DFT results

1. BaAg2SiSe2Te2 (C2), neutral Si vacancy, 32-atom cell, from the pure elements: BEEF-vdW (remark: doubtful: it includes the strain energy of another functional's geometry) ΔE_f 2.0 eV
2. NbPt8 (I4/mmm), (001) surface, 7.8 Å film: r2SCAN+SOC electronic density of states near the Fermi level (within about 0.2 eV) 0.981 states/eV per atom
3. GaAl2As3 (Cmc21), neutral As vacancy (next to 3 Al and 1 Ga), 72-atom cell, from the pure elements: r2SCAN+D4 (remark: doubtful: it includes the strain energy of another functional's geometry) ΔE_f 4.4 eV
4. Al4 Ni1 Pt3 (No. 123), neutral vacancy on the Pt sublattice (8-fold site), 32-atom simulation cell, with respect to the elemental phases: r2SCAN+rVV10 ΔE_f 1.4 eV
5. Hf4FePt (P4/mcc), neutral Pt vacancy, 24-atom cell, from the pure elements: HSE06 (remark: doubtful: it includes the strain energy of another functional's geometry) ΔE_f 3.8 eV
6. KBr (R3m): PET-OMAD-S+D3(BJ) (machine-learned potential) arithmetic mean of the Voigt and Reuss shear moduli 7.58 GPa, polycrystalline Young's modulus (Hill) 20.02 GPa, VRH Poisson's ratio 0.320, longitudinal sound velocity v_l (polycrystalline) 3.092 km s⁻¹, isotropic aggregate V_S 1.592 km s⁻¹, Θ_D (elastic) 165.4 K; vs experiment: KBr (Fm-3m): Young's modulus 27 GPa, longitudinal speed of sound 3.08 km/s (at 298 K), Debye temperature 173 K (single crystal); KBr (NaCl structure, Fm-3m): shear modulus 7.86 GPa (polycrystal, 298 K, Voigt-Reuss-Hill average of single-crystal constants, from single-crystal elastic constants), transverse speed of sound 1.685 km/s (polycrystal, derived from elastic constants and density, VRH average); KBr (rock salt, Fm-3m): Poisson's ratio 0.272 (293 K, Hill average of single-crystal constants, resonance)
7. half-Heusler YbPdBi: v2-sregTM (remark: 4f levels left out) calculated electronic band gap 0.0 eV
8. isoferroplatinum (FePt₃), Sc substituting for Pt, 1 out of 24: BEEF-vdW (remark: not the ground state; doubtful) cell spin magnetic moment 32.44 Bohr magnetons
9. MgPb2Sn2Se5 (Imm2), (100) surface, 8.3 Å film: LAK (remark: doubtful: it includes the strain energy of another functional's geometry) E_surf 0.2 J/m^2
10. Ag2 Hg1 S4 Si1 (No. 31): WC (remark: doubtful: it includes the strain energy of another functional's geometry) E_form -0.3 eV/atom
11. Co5 Fe1 (No. 164): PBEsol+DMFT calculated electronic band gap 0.0 eV
12. Mo10 Nb1 Ta2 Ti3 (No. 38): r2SCAN+SOC (remark: doubtful: it includes the strain energy of another functional's geometry) E_form -0.1 eV/atom
13. In2 Sc3 Te6 (No. 12), (110)-oriented surface, t_film = 5.9 Å: HSE06 (remark: doubtful: it includes the strain energy of another functional's geometry) E_surf 0.4 J/m^2
14. C1 Si5 Sn2 (No. 6), As substituting for C, 1 out of 4: TM electronic density of states near the Fermi level (within about 0.4 eV) 0.204 states/eV per atom
15. Pd3 Sc4 Zn1 (No. 123): SG4 electronic density of states near the Fermi level (within about 0.4 eV) 0.726 states/eV per atom
16. Cr3 O8 Zn2 (No. 12): rMS-RPBEl net magnetic moment μ 0.5 μ_B/atom